According to WC, trigonal Nb2Co (P-3m1, trigonal) has a density of states within about 0.2 eV of the Fermi level of 0.877 states/eV per atom, a spin polarisation near the Fermi level of 33.78 %, a largest spin moment on one atom of 0.987 μB, a magnetocrystalline anisotropy (positive for an easy axis) of 0.021 meV/atom, a magnetocrystalline anisotropy per volume (positive for an easy axis) of 0.227 MJ/m³ and an orbital moment of the most magnetic element of 0.058 μB.
At the GFN1-xTB (tight binding) level, trigonal AlB5N6 (P3m1, trigonal) shows a theoretical band gap of 0.83 eV.
According to r2SCAN meta-GGA, CsCl-type indium phosphide has a theoretical band gap of 0.00 eV. When InP (phase not stated) is measured, the band gap is 1.35 eV (direct, unstrained).
According to PET-OMat-S (machine-learned potential), rhombohedral Cr2Co3Sn2 (R3m, rhombohedral) has a lowest optical phonon at the zone centre (negative if imaginary) of 90.17 cm⁻¹.
At the HSE06 hybrid DFT level, FePdCu2 (I-4m2) (spins parallel) shows a density of states within about 0.4 eV of the Fermi level of 0.273 states/eV per atom, a spin polarisation near the Fermi level of -22.43 % and a largest spin moment on one atom of 3.358 μB.
At the AM05 level, orthorhombic ordered Ba2Sr0.5Ca0.5NBi (Cmmm, orthorhombic) shows a formation energy of -0.97 eV per atom.
According to r2SCAN meta-GGA, Ta4MoFe3 (I4/mmm) has a density of states within about 0.4 eV of the Fermi level of 0.658 states/eV per atom, a spin polarisation near the Fermi level of 40.19 % and a largest spin moment on one atom of 1.480 μB.
According to r2SCAN+D3(BJ), rhombohedral ordered Bi2Se1.5Te1.5 (R3m, rhombohedral) has a volume of 31.9 Å³ per atom.
At the HSE06 hybrid DFT level, BaAu (Pm-3m) (remark: doubtful: it includes the strain energy of another functional's geometry) shows an energy relative to the Pnma structure of 34.33 meV/atom.
At the HISS level, tetragonal Zn4NiAuGa2 (P4/mmm, tetragonal) (on the lattice of Zn4NiCuGa2) shows a density of states within about 0.2 eV of the Fermi level of 0.200 states/eV per atom.
According to AK13, rhombohedral ordered Cd0.8Zn0.2O (R3m, rhombohedral) (at 8 GPa) has a theoretical band gap of 0.84 eV. Experiment gives Cd0.8Zn0.2O (alloy, Fm-3m) an optical gap of 2.52 eV (film, Optical gap).
According to DFT-LDA, Co2NiAl5 (I4mm) (+2.4% uniaxial strain along [100]) has a density of states within about 0.2 eV of the Fermi level of 0.446 states/eV per atom.
According to r2SCAN meta-GGA, monoclinic Hf2NbSnS8 (P2/m, monoclinic) (+2% uniaxial strain along [001]) has a theoretical band gap of 0.00 eV.
According to DFT (PBEsol), monoclinic MgAg2GeSe4 (C2, monoclinic) has a volume of 25.2 Å³ per atom.
At the optB88-vdW level, Sc3TlC (Pm-3m) shows a volume of 18.6 Å³ per atom.
According to r2SCAN meta-GGA, rhombohedral RbLaSe2 (R-3m, rhombohedral) has an elastic Debye temperature of 213.4 K.
According to HSE06 hybrid DFT, monoclinic NaCP (Cm, monoclinic) (at 0.5 GPa) has a volume of 22.3 Å³ per atom.
At the DFT (PBEsol) level, orthorhombic ordered Ba0.5Sr0.5ZrO3 (Amm2, orthorhombic) (-1% biaxial strain in the (100) plane) shows a volume of 14.2 Å³ per atom.
According to HISS, Nb4Mo3Ni2 (P-3m1) (-2.25% uniaxial strain along [1-100], other dimensions held) has a theoretical band gap of 0.00 eV.
At the DFT (PBEsol) level, tetragonal ordered In0.75Ga0.25As (I4/mmm, tetragonal) (at 1.5 GPa) shows a density of states within about 0.2 eV of the Fermi level of 0.531 states/eV per atom.
At the optPBE-vdW level, monoclinic C2As4O4Se3 (C2/c, monoclinic) shows a mean electron effective mass of 1.48 electron masses.
According to r2SCAN meta-GGA, rhombohedral Fr4HgP2 (R-3m, rhombohedral) has a theoretical band gap of 0.58 eV.
According to HSE06 hybrid DFT, orthorhombic ordered Cs2CaCl2I0.5Br1.5 (Amm2, orthorhombic) (-0.5% uniaxial strain along [010]) has a volume of 39.4 Å³ per atom.
According to DFT-LDA, tetragonal LuYIn6 (P4/mmm, tetragonal) (remark: doubtful) has a density of states within about 0.2 eV of the Fermi level of 0.400 states/eV per atom.